DFT results

crystal  symmetry  experiment  functional  volume [Å³/atom]
CaCl2  Pca21  CaCl2 (Pnnm): volume 28.09 Å³/atom (diffraction)  r2SCAN+rVV10  24.7